Calculated properties

| formula | space group | system | functional | result | expt. |
|---|---|---|---|---|---|
| La₃N₂ | P3̄m1, no. 164 | - | r²SCAN+D4 | shear modulus G 18 GPa; Young's modulus E 49 GPa | - |
| InMgPd₁₄ | P4/mmm, no. 123 | - | r²SCAN | calculated band gap Eg 0.0 eV | - |
| YPS4 | P-1 | - | QSGW with the vertex | vertex-corrected QSGW band gap 3.74 eV; minimum direct band gap from QSGW with vertex corrections 3.83 eV | - |
| (010) double perovskite InO₆ReSr₂ surface | - | - | r²SCAN | surface energy per unit area 0.7 J/m^2 | - |
| Ti3Ge | I-4 | (110) surface | r²SCAN | adsorption energy of intact H₂ (r²SCAN) -0.34 eV | - |
| RhPd15B8 | Cm | - | r²SCAN | calculated band gap Eg 0.0 eV | - |
| P2Te2O9 | Cc | - | HSE06 | calculated min. direct gap 5.19 eV; calculated electronic band gap Eg with SOC included 5.03 eV | band gap = 4.3 eV |
| MgZnO2 | Pna21 | - | derived from HSE06, and from the study of doping limits (r²SCAN, against HSE06's band edges) | Fermi energy range ΔEF between the two doping limits 4.77 eV | - |
| (110) Pt₂Ti surface | Immm, no. 71 | - | the study of adsorption in HSE06 (starting from r²SCAN's structures) | E_ads(O) from HSE06 -0.074 eV | - |
| AuBr₆Cs₂Pd | I4/mmm, no. 139 | - | r²SCAN+rVV10 | calculated band gap Eg 0.0 eV | - |
| GeLaRu | P4/nmm, no. 129 | - | r²SCAN | V/N 22 Å³ per atom | - |
| S₄Sc₅Si | I4/m, no. 87 | pH: 7 | a Pourbaix diagram (r²SCAN, with tabulated energies of ions and oxides) | aqueous decomposition free energy ΔG_pbx at 0 V and pH 7 1.66 eV atom⁻¹; fraction of non-O, non-H atoms dissolved or released as gas at pH 7 and 0 V 40 %; volume of O-bearing solid corrosion products normalized to the volume of material consumed (pH 7, 0 V) 1.0 | - |
| (100) Si₄V₅ surface | P4₁2₁2, no. 92 | - | r²SCAN | surface energy per unit area 2.1 J/m^2 | - |
| CdI2-type Te₂Zr | - | scheme: MBD-FI, parts: layers | HSE06+TS (on r²SCAN+rVV10's structures) | exfoliation energy from HSE06 with the Tkatchenko–Scheffler correction 29.16 meV Å⁻² | - |
| orthorhombic polyethylene (CH₂) | - | - | r²SCAN+rVV10 | magnetization M 0.0 Bohr magnetons per atom | - |
| La₂Mg₂Sb₃ | C2/m, no. 12 | - | r²SCAN+rVV10 | elongation of the equilibrium crystal shape 1.13; flatness of the Wulff construction 1.006; fractional area of the dominant set of symmetry-equivalent faces on the Wulff polyhedron 20 %; average surface energy γ_avg of the Wulff particle 0.72 J/m^2; E_f of a 5 nm nanoparticle -0.824 eV atom⁻¹; degree of sphericity of the equilibrium crystal habit 0.93 | - |